Computed values

Crystal  Space group  Case  Functional  Result  lab value
PaOF3  R32  -  r2SCAN+rVV10  magnetic moment per atom 0.0 μ_B/atom  -
potassium trifluoroberyllate  Pm-3m  -  HSE06  V/N 10 Å³ per atom  -
BiCs2ClF4  P4/mmm  -  r2SCAN  magnetic moment per atom 0.0 μ_B/atom  -
lead hydroxide  Fdd2  -  DD-RSH-CAM with spin-orbit coupling  calculated minimum direct energy gap less the fundamental gap with the dielectric-dependent range-separated hybrid DD-RSH-CAM 0.01 eV  -
Sc2Ni  Fddd  no spin  PBE  formation energy per atom -0.3 eV per atom  -
WLuN3  Pmc21  -  r2SCAN+rVV10  crystal density 11.49 g/cm3; energy above the convex hull of competing phases 6 meV/atom; cohesive energy Ec 6.70 eV per atom  -
BiTe2  C2/m  -  r2SCAN+rVV10  calculated min. direct gap 0.75 eV  -
CuAgRb2F6  Fm-3m  -  r2SCAN  formation energy per atom -2.3 eV per atom  -
CoK2H7  P3m1  -  r2SCAN  formation energy per atom -0.2 eV per atom  -
ScCuSrS3  Cmcm  -  HSEsol  formation energy per atom -1.9 eV per atom  -
LiMnCrF6  Immm  -  PBE  magnetic moment per atom 0.9 μ_B/atom  LiMnCrF6 (phase not stated): saturation moment per atom = 0.456 μB (4.2 K)
rubidium tantalate  Pm-3m  -  r2SCAN  crystal density 7.96 g/cm3; energy above the convex hull of competing phases 24 meV/atom; cohesive energy Ec 6.28 eV per atom  -
Sr2K2NCl3  R-3m  -  r2SCAN  magnetic moment per atom 0.0 μ_B/atom  -
CoMn2P2  P42/nmc  -  r2SCAN  calculated energy band gap 0.0 eV  -
Be2SeS  I-42d  -  diffusion Monte Carlo on cohesion (with LDA's fixed nodes)  cohesive energy E_coh from diffusion quantum Monte Carlo 4.20 eV per atom  -
cesium scandium molybdate  P-3m1  -  r2SCAN  V/N 20 Å³ per atom  -
Be2NaBO3F2  R3  -  r2SCAN  formation energy per atom -2.9 eV per atom  -
AlFeNi2  I4/mmm  -  r2SCAN  maximum local magnetic moment 3.08 μB; μ_0M_s 1.00 T; abs((N_↑ − N_↓)/(N_↑ + N_↓)) at EF 68 %; energy by which FM order is favored over the best competing order 15 meV per magnetic atom  -
sodium tantalate  R-3  treated as non-magnetic  r2SCAN  V/N 13 Å³ per atom  NaTaO3 (Pnma): volume = 12.54 Å³/atom (diffraction)
Ta3MnSe8  Imm2  -  r2SCAN+rVV10  V/N 22 Å³ per atom  -
Ga5Ag8Mg3  I4/mmm  treated as non-magnetic  r2SCAN  V/N 17 Å³ per atom  -
C2H6O2Se  P-1  -  r2SCAN+D4  magnetic moment per atom 0.0 μ_B/atom  -
CsFeC2O6  I-42d  -  r2SCAN  crystal density 3.19 g/cm3; energy above the convex hull of competing phases 38 meV/atom; cohesive energy Ec 5.38 eV per atom  -
TiLi3RbO4  P-1  -  evGW0  calculated energy band gap 7.4 eV  -
sodium cuprate(III)  C2/m  -  PBE  magnetic moment per atom 0.0 μ_B/atom  -
Ni3Cs4F12  P2/m  -  r2SCAN+U  V/N 18 Å³ per atom  -
Ir2LuSi2  P4/nmm  -  r2SCAN  V/N 16 Å³ per atom  -
Tc3W  P63/mmc  -  r2SCAN  magnetic moment per atom 0.0 μ_B/atom  -
ReNF4  P1  -  r2SCAN+rVV10  magnetic moment per atom 0.0 μ_B/atom  -
ditungsten boride  I4/mcm  -  PBE  formation energy per atom -0.3 eV per atom  formation enthalpy = -0.226 eV/atom (tetragonal C16 CuAl2-type, 298 K)
Au3Ac3As4  I-43d  -  HSE06  calculated energy band gap 0.7 eV  -
CuOsSc2  Fm-3m  (111) slab, alternate slab termination  r2SCAN  specific surface energy 1.7 J/m2  -